DFT results

When AgWO3 (space group Pm-3m) is calculated with PBE+U, the volume is 12.2 Å³/atom.
We ran PBE on Cr3Si-type Nb3Rh (-1.5% uniaxial strain along [110]) and found that its volume is 17.1 Å³/atom. In the lab, unstrained Nb3Rh (Pm-3n) shows a volume of 16.73 Å³/atom (diffraction).
We ran PBE+D3(BJ)-ATM on BaSrHf2O6 (space group P4/mmm) (-1% uniaxial strain along [010]) and found that its hole mass (harmonic mean over directions) is 1.305 m_e, its energy relative to the unstrained cell is 1.073 meV/atom and its uniaxial stress, positive in tension is -2.391 GPa.
When MnFe2PdNi8 (space group P4mm) (+1.5% uniaxial strain along [001]) is calculated with PET-OMat-S (machine-learned potential), the volume is 11.6 Å³/atom.
When SnGe (space group P63mc) is calculated with PBEsol, the shear modulus (Hill average) is 31.82 GPa, the Young's modulus (Hill average) is 79.56 GPa, the elastic constant C11 is 99.76 GPa, the elastic constant C12 is 34.81 GPa, the elastic constant C13 is 23.00 GPa and the elastic constant C33 is 116.5 GPa.
We ran PET-OMAD-S+D3(BJ) (machine-learned potential) on Ga7P4Sb3 (space group Cm) (Cm order with 57% unlike pairs) and found that its energy relative to the Cm order with 52% unlike pairs is -6.219 meV/atom.
We ran PBE on MoNiP (space group P-62m) and found that its density is 8.318 g/cm³, its mean distance to the nearest neighbour is 2.311 Å, its lattice constant a is 5.852 Å, its lattice constant c is 3.749 Å and its mean distance from the Mo site to its 11 nearest neighbours is 2.676 Å. In the lab, it shows a density of 8.26 g/cm³ (ordered Fe2P (C22) type, measured density) and a = 5.858, c = 3.668 Å (Fe2P type, 298 K, powder X-ray diffraction).
When Ba2HfZrO6 (space group Fm-3m) (-1% biaxial strain in the (001) plane) is calculated with PBEsol, the density is 7.429 g/cm³, the mean distance to the nearest neighbour is 2.237 Å, the shortest distance from Ba to its first shell of neighbours is 2.921 Å, the longest distance from Ba to its first shell of neighbours is 2.943 Å and the strain normal to the (001) plane is 0.521 %.
We ran MACE-MPA-0 (machine-learned potential) on Li2IrFeO4 (space group R-3m) and found that its volume is 10.0 Å³/atom.
We ran PBE0 on h-boron nitride (space group P6_3/mmc) and found that its calculated smallest direct gap is 5.602 eV. In the lab, BN (hexagonal (layered), P63/mmc) shows a smallest direct gap of 6.42 eV (film, 300 K, photocurrent excitation spectroscopy).
We ran AM05 on MnZnSe2 (space group P3m1) (-0.8% biaxial strain in the (11-20) plane) and found that its net moment is 1.25 μB/atom.
We ran r2SCAN on YMnSi (space group P4/nmm) and found that its density of states within about 0.2 eV of the Fermi level is 0.490 states/eV per atom, its spin polarisation near the Fermi level is -59.15 % and its largest spin moment on one atom is 2.420 μB.
We ran LDA on cubic caesium lead bromide (-1.5% biaxial strain in the (111) plane) and found that its calculated band gap is 1.44 eV.
We ran r2SCAN on Si2GeN4 (space group P2_1/m) (+3.6% shear strain between [100] and [010]) and found that its hole mass (harmonic mean over directions) is 1.115 m_e, its energy relative to the unstrained cell is 3.933 meV/atom and its shear stress is 3.131 GPa.
When MgZnSe2 (space group Pmn2_1) is calculated with PBEsol, the calculated smallest direct gap is 1.814 eV.
When MgZn2Se3 (space group Imm2) (+4.5% uniaxial strain along [001]) is calculated with PBEsol, the volume is 23.8 Å³/atom.